Compound; Symmetry; Case; Functional; Remark; Result; lab value
cobalt platinum nickel silicide (CoPtNi₂Si₄); Pm; -; PBEsol; -; volume 12.5 Å³/atom; -
TaWRu₂ intermetallic; Pmmm; -; PBE; -; formation energy -0.05 eV/atom; -
Si₅GeP₈; Pm; -; PBE+D3; -; density of states within about 0.4 eV of the Fermi level 0.131 states/eV per atom; -
GaAlAsSb; P3m1; -; optB88-vdW; doubtful: the gap is so narrow that the bands may be crossed or inverted; calculated band gap 0.13 eV; -
Zr₃Si₃N₈; R3; -1.5% biaxial strain in the (0001) plane; LDA; -; mean electron effective mass 1.14 m_e; -
L12 PtCu₃; -; -; r2SCAN+rVV10; -; density of states within about 0.2 eV of the Fermi level 0.409 states/eV per atom; -
BaCO3; Pnma; -; PBEsol+D3; -; hole mass (harmonic mean over directions) 2.286 m_e; -
V3Co2NiSi3; P3m1; -; LDA; -; "density of states within about 0.2 eV of the Fermi level 0.522 states/eV per atom; largest spin moment on one atom 0.000 μB"; -
willemite-II Si3N4; I-43d; +1.5% uniaxial strain along [001]; non-SCC DFTB (tight binding); -; volume 9.5 Å³/atom; unstrained Si3N4 (P63/m): volume 10.39 Å³/atom (200 K, diffraction)
FeZnAsCl; Cm; -1.2% biaxial strain in the (001) plane; PBE+D3(BJ); -; "longest distance from Cl to its first shell of neighbours 2.701 Å; strain normal to the (001) plane 1.411 %"; -
cubic CsSnBr3; Pm-3m; -; PBE; -; volume 41.2 Å³/atom; -
indium gallium aluminum antimonide (InGaAlSb₃); P3m1; -; LDA; doubtful: it includes the strain energy of another functional's geometry; formation energy -0.10 eV/atom; -
B2 HfCo; Pm-3m; -; r2SCAN; not the ground state; "elastic constant C12 92.66 GPa; elastic constant C44 82.30 GPa; Poisson's ratio (Hill average) 0.265; longitudinal speed of sound in a polycrystal 4.632 km/s; transverse speed of sound in a polycrystal 2.621 km/s; elastic Debye temperature 345.8 K"; -
strontium lead phosphide (SrPbP); P6̄m2; at 2 GPa; PBE; -; "lattice constant a 4.831 Å; lattice constant c 4.227 Å; density 6.333 g/cm³; mean distance to the nearest neighbour 3.026 Å; shortest distance from P to its first shell of neighbours 2.789 Å; longest distance from P to its first shell of neighbours 2.789 Å"; -
RuNi3Ge3Si; Pm; -; PBEsol; -; formation energy -0.42 eV/atom; -
cobalt nickel silicide (CoNi₃Si₈); Pm3̄m; -; LDA; doubtful; density of states within about 0.4 eV of the Fermi level 0.189 states/eV per atom; -